First-principles data

Task: estimate the r²SCAN result for the Fe-Be compound FeBe5 (P-3m1).
Answer: shear modulus μ 138 GPa and Young's modulus 308 GPa

Q: What does r²SCAN give for Os6Ir (Pnma)?
A: The calculated density is 22.55 g/cc, the energy above the convex hull of competing phases is -4 meV per atom, the atomisation energy per atom is 7.99 eV atom⁻¹ and the total DOS at the Fermi energy is 0.57 per eV per atom.

Q: What does r²SCAN give for NaTiVO4 (sodium titanium vanadium oxide) (P2_1/m)?
A: The atomic volume is 12.1 A^3/atom.

Task: estimate the r²SCAN result for La2Co2O3Se2 (I4/mmm).
Answer: highest magnetic moment on any atom 2.39 Bohr magnetons, J_s 0.00 T and energy advantage of parallel spin alignment over the best alternative arrangement -36 meV per magnetic atom
Measurements on it find an ordered moment of 3.5 μB (for Co, at 10 K, by neutron diffraction, on a powder).

Task: estimate the HSE06 result for MnCr4VS8 (manganese chromium vanadium sulfide) (P2/m).
Answer: atomic volume 17.5 A^3/atom

Task: estimate the HSE06 result for BaSr(CO3)2 (R3m).
Answer: calculated electronic band gap 6.34 eV

Task: estimate the r2SCAN+rVV10 result for rubidium graphite (Fddd).
Answer: bulk modulus K 108 GPa

Q: What does an optimally tuned hybrid with spin-orbit coupling give for CaHfF6 (Fm-3m)?
A: The calculated electronic band gap is 13.16 eV.

Q: What does PBEsol, fully quasi-harmonic give for Th2Ni2I (P63/mmc)?
A: The PBEsol orientation-averaged coefficient of linear thermal expansion α at 300 K in the full quasiharmonic approximation is 10.7 ppm/°C.

Task: estimate the r²SCAN result for LiNiCoF6 (lithium nickel cobalt fluoride) (P4_2nm).
Answer: highest magnetic moment on any atom 3.05 Bohr magnetons, J_s 0.00 T and energy advantage of parallel spin alignment over the best alternative arrangement -39 meV per magnetic atom

Q: What does r2SCAN+rVV10 give for NaMnP (sodium manganese phosphide) (Pnma)?
A: The atomic volume is 17.6 A^3/atom.

Q: What does r2SCAN with spin-orbit coupling give for ZnGaSbTe (R3m)?
A: The fraction of the CBM spin texture along a single axis (r2SCAN) is 50 %, the overall proportion of CBM spin polarization along one axis from r2SCAN is 50 % and the ΔE_valley (VBM, r2SCAN) is 0.000 meV.